First-principles data

crystal	symmetry	system	theory	remark	atomic volume [Å3/atom]	lab value
tetragonal Sc3S4	I4/mmm	-0.8% (100) biaxial strain	BEEF-vdW	-	20	-
trirutile-type Bi2MgO6	-	-1% (001) biaxial strain	LDA	-	13	-
cubic CuPdIrTi	F-43m	-	r²SCAN	-	14	-
MnSe	I-4m2	-	LDA	-	22	MnSe (P63mc): volume 24.70 Å³/atom (diffraction)
trigonal HgNaRbF6	P312	-	LDA	-	17	-
cubic NbAlPbSrO6	F-43m	-	GGA-PBEsol	-	12	-
CrB-type nickel monoboride	-	uniaxially strained by -4.5% along [010]	r²SCAN	-	8	unstrained NiB (Cmcm): volume 8.02 Å³/atom (diffraction)
hexagonal Au2Sc3Mg3	P-62m	-	r²SCAN	-	21	-
tetragonal InCuCa2S4	I-42m	-	GGA-PBEsol	-	25	-
monoclinic RbO3 (rubidium ozonide)	P2_1	-	MACE-MPA-0 (machine-learned potential)	doubtful: it relaxed to a cell whose proportions differ from the given one's by over 8%	20	-
tetragonal FeGa3 (iron trigallide)	P4_2/mnm	-	PET-OMat-S+D3(BJ) (machine-learned potential)	-	16	volume 16.07 Å³/atom (diffraction)
rhombohedral CuCo3NbTa	R3m	+3% (0001) biaxial strain	r2SCAN+SOC	-	13	-
Ag2ZnSnS3Se	Cm	-	r²SCAN	-	24	-
MoZn3Ga3	R-3m	-	PET-MAD-S 1.6 (machine-learned potential)	-	16	-
trigonal Cs2ZrCl6 (cesium zirconium chloride)	P-3m1	uniaxially strained by +1.5% along [1-100]	MS1	-	33	unstrained Cs2ZrCl6 (Fm-3m): volume 31.31 Å³/atom (diffraction)
triclinic BiSb3P4Se4	P1	-	r2SCAN+D3(BJ)	-	28	-
MgCdB4	Pmmm	-	r²SCAN	-	10	-
tetragonal AlCuI4	I-4	-	PET-OMAD-S+D3(BJ) (machine-learned potential)	-	32	-
wurtzite aluminum arsenide	P6_3mc	-	r²SCAN	-	23	AlAs (F-43m): volume 22.67 Å³/atom (diffraction)
Na2AgTlBr5Cl	P1	-	PET-OMat-S (machine-learned potential)	-	30	-
monoclinic ordered Mg2PbSe2.5S0.5	C2/m	-	MACE-MPA-0+D3(BJ) (machine-learned potential)	-	22	-
tetragonal ordered Hf0.5Ti0.5Al3	P4/mmm	-	GGA-PBEsol	-	16	-
CdPbS2	R3m	-	GGA-PBEsol	-	29	-
cubic In2MgSr	Fm-3m	-	optPBE-vdW	-	28	-
orthorhombic Al4GeHfO10	Amm2	P = 2.5 GPa	GGA-PBEsol	-	10	-
tetragonal AlInMgTe4	I-4	uniaxially strained by +2% along [100]	r2SCAN+SOC	-	35	-
Hf2SnC MAX phase	P63/mmc	-	GGA-PBEsol	-	17	-
MgCd3S4	C2/m	-	PET-OMat-S (machine-learned potential)	-	20	-
monoclinic SnCu	P2/m	-	GGA-PBEsol	-	19	SnCu (P63/mmc): volume 19.33 Å³/atom (diffraction)
RbK5P2	P3m1	-	r²SCAN	-	36	-
trigonal Al2Ga2N3P	P3m1	uniaxially strained by +1.6% along [1-100]	PET-OMat-S (machine-learned potential)	-	13	-
orthorhombic K3F2Br	Immm	-	r2SCAN+D3(BJ)	-	25	-